DFT results

Formula; Symmetry; Theory; Result; expt.
Na₂CuCoF₆; P2₁/c; HSE06; calculated band gap 3.8 eV; -
SrMn(CO3)2; P63/mmc; r²SCAN+U; "density 3.21 g/cm³; energy above competing phases 326 meV/atom"; -
Y2Mn3Ru3Al2B2; Cm; r²SCAN; volume 15 Å³/atom; -
B20-type manganese monogermanide; -; r²SCAN; magnetic moment 0.0 μB/atom; "saturation moment per atom = 0.95 μB (B20, in a saturating field, 5 K, approximate; field-induced technical saturation above about 13 T, helimagnet, magnetization curves)"
GdAl₂₂O₃₄; P-1; r²SCAN; formation energy -3.3 eV/atom; -
Rh₇IrAl₈; P4/mmm; r²SCAN; volume 13 Å³/atom; -
Ca₂La₃Ge₅; Cmcm; r²SCAN; volume 26 Å³/atom; -
CuCoSe₂(001); P-42m; r²SCAN; work function 5.5 eV; -
ZrNbMn4; F-43m; PBEsol; "shear modulus 58 GPa; Young's modulus 160 GPa"; -
Cu₂Mn₂WTe₆; P-42₁m; HSE06; "calculated least direct gap 1.63 eV; calculated band gap with spin-orbit coupling 1.25 eV"; -
Nb3Rh2As2; P-3; r²SCAN+rVV10; formation energy -0.6 eV/atom; -
SiTe₂Se₂; P1; r²SCAN+rVV10; calculated least direct gap 0.62 eV; -
cubic Laves phase YCo₂(100); Fd-3m; r²SCAN; surface energy 1.6 J/m2; -
CuAu-type NaBi(101); -; r²SCAN+rVV10; work function 3.6 eV; -
BiCo2GaO5; Aem2; r²SCAN+U+rVV10; "density 7.66 g/cm³; energy above competing phases 143 meV/atom"; -
BaBiMnFeO₅; P4/nmm; r²SCAN+U; "density 7.22 g/cm³; energy above competing phases 41 meV/atom"; -
Ti₃OsReO₁₀; P-42₁m; r²SCAN+U; "density 7.03 g/cm³; states at Fermi level 0.06 per eV per atom"; -
Li₅CaF₇; Cmcm; r²SCAN; formation energy -3.4 eV/atom; -
Ti₁₅Mn₈Co₈Ga; F-43m; PBEsol, quasi-harmonic to first order; "mean linear thermal expansion at 300 K by PBEsol 7.9 10⁻⁶/K; mean linear thermal expansion from 300 to 1000 K by PBEsol 8.6 10⁻⁶/K; mean Grüneisen parameter at 300 K by PBEsol 1.58; thermal pressure coefficient at 300 K by PBEsol 4.74 MPa/K"; -
SrRu2Si; Cmcm; r²SCAN; "density 6.91 g/cm³; energy above competing phases 187 meV/atom; cohesive energy 5.06 eV/atom; states at Fermi level 0.64 per eV per atom"; -
LiMg2Ti4VN8; P-4m2; PBEsol; bulk modulus 240 GPa; -
CoS; F-43m; r²SCAN+rVV10; volume 17 Å³/atom; CoS (P63/mmc): volume = 12.66 Å³/atom (diffraction)
Y₅Si₂; C2/m; PET-OMat, harmonic, on a structure that the potential relaxed and DFT didn't; "lowest optical phonon at Γ (negative if imaginary) by a learned potential 80 cm⁻¹; highest phonon at Γ without the LO shift by a learned potential 273 cm⁻¹; lowest phonon among the waves that double the cell (negative if imaginary) by a learned potential 34 cm⁻¹; most imaginary phonon (negative, or 0 if there is none) by a learned potential 0 cm⁻¹; top of the phonon spectrum by a learned potential 283 cm⁻¹; mean phonon frequency by a learned potential 143 cm⁻¹"; -
Ir₂MnSn; I4/mmm; r²SCAN; magnetic moment 0.0 μB/atom; -